With GW (G0W0 from PBE), we obtain for zinc-blende cadmium sulfide [F-43m, No. 216] (+3% strain along the [001] axis, no transverse cell relaxation) a theoretical E_g (direct) of 1.812 eV. Measurements on unstrained CdS (zincblende, F-43m) find a band gap of 2.4 eV (300 K, direct).

Calculations on cubic CsGeI3 [Pm-3m] with DFT-HSE06 yield a theoretical band gap of 0.6 eV. Experimentally, CsGeI3 (phase not stated) has a band gap of 1.6 eV (298 K, direct, p-type, approximate).

Calculations on AlB2PAs2 [P3m1, No. 156] with MACE-MPA-0 (machine-learned potential) yield a c44 of 38.43 GPa, a Poisson's ratio ν_H in the Hill approximation of 0.278, a hardness (Vickers, empirical estimate) of 6.855 GPa, a longitudinal wave velocity of the polycrystalline aggregate of 6.094 km s⁻¹, a shear sound speed (polycrystalline) of 3.377 km s⁻¹ and a θ_D from elastic constants of 444.9 K.

Calculations on ScN (scandium nitride) [Fm-3m, No. 225] (same cell size and shape as InN) with DFT (LDA) yield a longitudinal wave velocity of the polycrystalline aggregate of 8.543 km s⁻¹, a shear sound speed (polycrystalline) of 5.484 km s⁻¹ and a θ_D from elastic constants of 774.8 K. In the lab, unstrained ScN (Fm-3m) shows a Debye temperature of 721 K.

With rev-vdW-DF2, we obtain for Sn2Ta2TiSe10 [P3m1] a density of states within about 0.4 eV of the Fermi energy of 0.354 states/eV per atom.

With DFT-r2SCAN, we obtain for an ultrathin sheet of SnSSe a mean in-plane stiffness (2D Young's modulus) of 69.16 N/m.

With DFT (LDA), we obtain for CuIn2Al3O8 [Cm, No. 8] ((001) in-plane biaxial strain of +1.6%, no out-of-plane cell relaxation) a density of states within about 0.4 eV of the Fermi energy of 0.111 states/eV per atom and a largest local magnetic moment (spin contribution) of 0.076 μB.

Calculations on RuIrNi2Al4 [R-3m, No. 166] with DFT (LDA) yield a density of states within about 0.2 eV of the Fermi energy of 0.543 states/eV per atom.

With DFT-PBE, we obtain for Na4MgTe2Cl2 [I4/mmm, No. 139] a ΔH_f of -1.2 eV per atom.

With MACE-MPA-0 (machine-learned potential), we obtain for 4H-silicon carbide [P6_3mc, No. 186] (+2% uniaxial deformation along [11-20]) (remark: without LO-TO splitting) a highest-frequency Γ mode without LO–TO splitting of 872 cm-1. As measured, unstrained SiC (3-layer polytype, F-43m) has a highest zone-centre phonon of 795 cm⁻¹ (Raman).

With MACE-MPA-0+D3(BJ) (machine-learned potential), we obtain for MgSn3O4 [P4mm] (remark: without LO-TO splitting) a highest-frequency Γ mode without LO–TO splitting of 613 cm-1.

With DFT-PBE, we obtain for Ba2CoS2Br2 [I4/mmm, No. 139] (spin-unpolarized) a lattice parameter a of 4.561 Å, a lattice constant c of 18.39 Å, a calculated density of 4.839 g/cm^3 and an average nearest-neighbor distance of 2.870 Å.

Calculations on W2Mo2S7Se [P3m1, No. 156] with DFT (LDA) yield a theoretical E_g (direct) of 1.079 eV.

Calculations on PdCd3 [Pm-3m, No. 221] with DFT-PBEsol yield a mean Fermi velocity ⟨v_F⟩ of 11.76 10⁵ m/s, a Voigt–Reuss–Hill shear modulus of 30.29 GPa, a Young's modulus (Voigt–Reuss–Hill average) of 83.02 GPa, a c11 of 126.4 GPa, a c12 of 96.84 GPa and a c44 of 48.81 GPa.

With optB88-vdW, we obtain for SnPtS4 [P-3m1] a bulk elastic modulus of 44 GPa.

With DFT-r2SCAN, we obtain for ScGd [Pm-3m, No. 221] (remark: not the ground state) a magnetic moment of 3.7 Bohr magnetons per atom.

With DFT-PBEsol, we obtain for InGaAl2O6 [Cm] (-1.5% biaxial strain in the (010) plane) a harmonic mean of the directional hole effective masses of 2.485 mₑ, an E_strain of 5.515 meV atom⁻¹ and a mean in-plane stress σ_∥ (positive = tensile) of -5.228 GPa.

With DFT-PBE, we obtain for GeSi5N8 [Pm, No. 6] ((100) biaxial strain, ε = -2.4%) a theoretical E_g (direct) of 4.495 eV.

Calculations on Co3Cd4 [C2/m, No. 12] with PET-OMat-S (machine-learned potential) yield a V/N of 17 Å³/atom.

With PBE+D3(BJ), we obtain for Ga2Te3 (gallium(III) telluride) [R-3m, No. 166] a density of states within about 0.2 eV of the Fermi energy of 0.345 states/eV per atom.

Calculations on low quartz (silica) ((0001) in-plane biaxial strain of -3%, no out-of-plane cell relaxation) with DFT-PBEsol yield a lowest Γ-point phonon frequency excluding acoustic modes (imaginary reported as negative) of 133.7 cm-1, a mean high-frequency relative permittivity of 2.570, an orientationally averaged refractive index in the long-wavelength limit of 1.603 and a birefringence Δn (n_e − n_o) of 0.019. In experiments on unstrained SiO2 (quartz, P3121), the refractive index is 1.544 (optical frequencies) and the size of the birefringence is 0.009 (amethyst quartz). In experiments on unstrained SiO2 (α-quartz, P3121), the electronic permittivity is 2.4.

Calculations on AgSn [R-3m, No. 166] (same cell size and shape as AgAl) with DFT-PBE yield a density of states within about 0.2 eV of the Fermi energy of 0.303 states/eV per atom.

With DFT-PBEsol, we obtain for La4O4SSe [P2/m, No. 10] a lattice parameter a of 6.984 Å, a unit-cell parameter b of 4.030 Å, a lattice constant c of 6.985 Å, a calculated density of 6.171 g/cm^3, an average nearest-neighbor distance of 2.520 Å and a conventional-cell β of 90.05 degrees.

Calculations on Ga2AlN3 [R3, No. 146] ((0001) biaxial strain, ε = +2.4%) with DFT-PBE yield a V/N of 12 Å³/atom.